At the r²SCAN+rVV10 level, the (12-38) surface of Rb3TlAt4 [R-3m] shows an E_surf of 0.20 J/m^2. At the DFT-r2SCAN level, cubic magnesium hexafluorosilicate (MgSiF6) [Pn-3] shows a calculated band gap Eg of 8.83 eV. At the PBEsol+DMFT at 600 K with a fixed double counting, paramagnetic level, orthorhombic Fe2PdSe3 [Cmme] (double counting: fixed, kelvin: 600) shows a calculated paramagnetic-phase band gap from dynamical mean-field theory of 0.0 eV, a DMFT mass enhancement of 2.07, an electronic specific heat coefficient γ per formula unit from dynamical mean-field theory of 19.7 mJ/(mol K²), a local magnetic moment at long times in dynamical mean-field theory of 1.50 μB and an equal-time local moment from DMFT of 2.34 μB. At the r²SCAN+rVV10 level, hexagonal K7P3 [P63/mmc] (spin polarization neglected) shows a volume per atom of 31.8 Å3/atom. Measurements on MnH4N2 (I41/acd) find a volume of 9.42 Å³/atom (diffraction). At the r²SCAN+rVV10 level, monoclinic MnNH·NH3 [P21/c] shows a volume per atom of 8.9 Å3/atom. According to r²SCAN+rVV10, orthorhombic Hg2Zn3O5 [Cmc21] has a density of 8.23 g/cm³, a formation energy ΔEcp relative to the most competing phases of 77 meV/atom, a cohesive energy (E_coh) of 3.18 eV per atom and a density of states at the Fermi level of 0.01 per eV per atom. According to DFT-r2SCAN, rhombohedral Fe3Co [R-3m] has a G of 103 GPa and a Young's modulus E of 262 GPa. According to DFT-r2SCAN, SrCuO2 [Cmcm] has a maximum local moment m_max of 0.50 μB, a μ0M of 0.00 T and a lowest energy among non-FM spin configurations, referenced to FM of -87.1 meV per magnetic atom. At the DFT-HSE06 level, hexagonal MgHfS2 [P63/mmc] shows a calculated band gap Eg of 0.74 eV. According to DFT-r2SCAN, rhombohedral Ta2Fe3Co [R-3m] has a G of 83 GPa and a Young's modulus E of 220 GPa. According to DFT-r2SCAN, cubic Sc3Ni8Zn5 [Pm-3m] has a net magnetic moment μ of 0.00 μB per atom. According to DFT-r2SCAN, hexagonal YCo2Cu3 [P6/mmm] (remark: the magnetic order is undecided) has a net magnetic moment μ of 0.45 μB per atom. According to DFT-r2SCAN, rhombohedral AgZnAlO3 [R3m] has a volume per atom of 11.3 Å3/atom. According to DFT-r2SCAN, the (20-1) surface of RbLi(NO3)2 [P21] (remark: perhaps lowered by a distortion) has an E_surf of 0.14 J/m^2. At the DFT-r2SCAN level, cubic Fr2TlSb [Fm-3m] shows a volume per atom of 47.6 Å3/atom. At the DFT-r2SCAN level, monoclinic Ca3WInAs5 [Pm] shows a density of 5.21 g/cm³, a formation energy ΔEcp relative to the most competing phases of 141 meV/atom, a cohesive energy (E_coh) of 3.83 eV per atom and a density of states at the Fermi level of 0.15 per eV per atom. At the DFT-r2SCAN level, hexagonal Y2BiSe [P63/mmc] shows an enthalpy of formation of -1.48 eV per atom. At the DFT-r2SCAN level, tetragonal CuThNTe [P4/nmm] shows a calculated band gap Eg of 1.30 eV. At the r²SCAN+U level, LaTiRuO6 [P312] shows a net magnetic moment μ of 0.00 μB per atom. According to DFT-r2SCAN, the (10-12) face of trigonal V9TlSn2 [P-3c1] has an E_surf of 1.97 J/m^2. At the DFT-r2SCAN level, YScAl2O6 [Pmc21] shows a net magnetic moment μ of 0.00 μB per atom. According to DFT-r2SCAN, cubic LiMnPtSn [F-43m] has an enthalpy of formation of -0.62 eV per atom. According to r²SCAN+rVV10, triclinic LaHfO2(AsO4) [P-1] has an enthalpy of formation of -3.04 eV per atom. According to DFT-r2SCAN, monoclinic InGa3O6 [Cm] has a bulk modulus B of 100 GPa.